Simulation summary

Task: estimate the mBJ result for CdSnSiGeO7 [P1].
Answer: calculated band gap 4.4 eV

Q: What does r2SCAN give for ZnCdGeSiO6 [R3]?
A: The calculated band gap is 3.1 eV.

Q: What does HSE06@PBE give for Be$_3$Te$_2$S [Cc, monoclinic]?
A: The calculated band gap is 2.6 eV.

Task: estimate the PBE+D3(BJ) result for a (010) slab of AgBi$_2$S$_3$Br [P2$_1$/m, monoclinic] (film thickness 6.0 Å).
Answer: calculated band gap 1.0 eV

Q: What does PBEsol give for the (010) surface of Al4As3Sb [Cm] (8.2 Å film)?
A: The calculated band gap is 0.9 eV.

Task: estimate the PBE result for ordered Sn$_{0.5}$Si$_{0.5}$O$_2$ [Cmmm, orthorhombic].
Answer: calculated band gap 2.2 eV

Q: What does WC give for IrCuGe$_2$ [Pnnm, orthorhombic]?
A: The calculated band gap is 0.0 eV.

Task: estimate the HSE06 result for Ge2SbBiSe5 [P3m1].
Answer: calculated band gap 0.6 eV

Task: estimate the HSE06@PBE result for ordered Hf$_{0.5}$Zr$_{0.5}$O$_2$ [I4$_1$/a, tetragonal].
Answer: calculated band gap 6.3 eV

Q: What does PBEsol give for a thin (110)-oriented layer of aluminium nitride (roughly 11 Å in thickness, outermost Al sites occupied by B)?
A: The calculated band gap is 1.2 eV.

Q: What does HSE06@PBE give for a (11$\bar{2}$0) slab of MgHg$_2$S$_3$ [P3m1, trigonal] (film thickness 8.2 Å)?
A: The calculated band gap is 2.2 eV.

Q: What does PBE give for a (11$\bar{2}$0) slab of lanthanum lutetium oxide [P3m1, trigonal] (film thickness 3.8 Å)?
A: The calculated band gap is 2.9 eV.
As measured, LaLuO3 (Pnma) has an optical gap of 5.6 eV (at an unstated temperature, on a single crystal).

Task: estimate the PBE0@PBE result for the (11-20) surface of Zn3SSeTe [P3m1] (6.1 Å film).
Answer: calculated band gap 3.5 eV

Task: estimate the BLYP result for PdPtSbBi [P3m1, trigonal].
Answer: calculated band gap 0.0 eV

Task: estimate the rSCAN result for HfSn$_3$O$_8$ [C2/m, monoclinic].
Answer: calculated band gap 2.6 eV

Q: What does PBEsol give for the (010) surface of MgCdZn2O4 [Amm2] (7.9 Å film) (remark: doubtful: so small a gap may close between the k-points)?
A: The calculated band gap is 0.0 eV.

Q: What does HSE06@PBE give for GaTeCl [Pnnm, orthorhombic]?
A: The calculated band gap is 3.0 eV.

Task: estimate the WC result for Zn$_3$Ag$_5$ [Amm2, orthorhombic].
Answer: calculated band gap 0.0 eV

Q: What does RPBE give for a (100) slab of GaAl$_2$N$_3$ [Cmc2$_1$, orthorhombic] (film thickness 4.7 Å)?
A: The calculated band gap is 1.9 eV.
Measurements on GaAl2N3 (alloy, P63mc) find a band gap of 4.87 eV (film, optical transmittance and reflectance).

Task: estimate the HSE06@PBE result for ordered Ge$_{0.5}$Si$_{0.5}$C [R3m, rhombohedral].
Answer: calculated band gap 2.3 eV

Task: estimate the HSE06 result for CaCd$_2$Sb$_2$ [C2/m, monoclinic].
Answer: calculated band gap 0.8 eV

Q: What does HSE06@PBE give for ordered In$_{0.5}$Al$_{0.5}$GaS$_3$ [Cm, monoclinic]?
A: The calculated band gap is 2.4 eV.

Q: What does vdW-DF-cx give for Hf$_3$S$_4$Se$_2$ [Cm, monoclinic]?
A: The calculated band gap is 0.6 eV.

Q: What does r2SCAN give for In$_2$Ga$_2$As$_3$N [Pm, monoclinic]?
A: The calculated band gap is 0.0 eV.

Task: estimate the PBE0@PBE result for ordered Cd$_{0.5}$Zn$_{0.5}$S$_{0.5}$Se$_{0.5}$ [R3m, rhombohedral].
Answer: calculated band gap 2.9 eV
Experiment gives Cd0.5Zn0.5S0.5Se0.5 (wurtzite, P63mc) a band gap of 2.45 eV (film, 300 K, optical transmission).

Task: estimate the r2SCAN result for a freestanding sheet of tantalum(IV) selenide [P6$_3$/mmc, hexagonal] (4L).
Answer: calculated band gap 0.0 eV
When bulk TaSe2 (2H, P63/mmc) is measured, the band gap is 0 eV (a metal, no gap).

Task: estimate the PBE+D4 result for anti-Ruddlesden-Popper Sr$_4$Sb$_2$O [I4/mmm, tetragonal].
Answer: calculated band gap 0.9 eV

Q: What does PW91 give for a (100) slab of zirconium oxide [P4$_2$/nmc, tetragonal] (film thickness 7.2 Å)?
A: The calculated band gap is 3.4 eV.
Experimentally, bulk ZrO2 (tetragonal, P42/nmc) has a band gap of 5.8 eV.

Q: What does RPBE give for ZrTiSi2 [Pmc21]?
A: The calculated band gap is 0.0 eV.

Q: What does PBEsol give for the (100) surface of TiVGe2 [Imm2] (8.0 Å film)?
A: The calculated band gap is 0.0 eV.

Q: What does PW91 give for a (10$\bar{1}$0) slab of lead sulphide [P6$_3$mc, hexagonal] (film thickness 7.1 Å)?
A: The calculated band gap is 0.9 eV.
When bulk PbS (Fm-3m) is measured, the band gap is 0.4 eV (298 K).

Task: estimate the PBE result for AlBNP [Cm, monoclinic].
Answer: calculated band gap 0.0 eV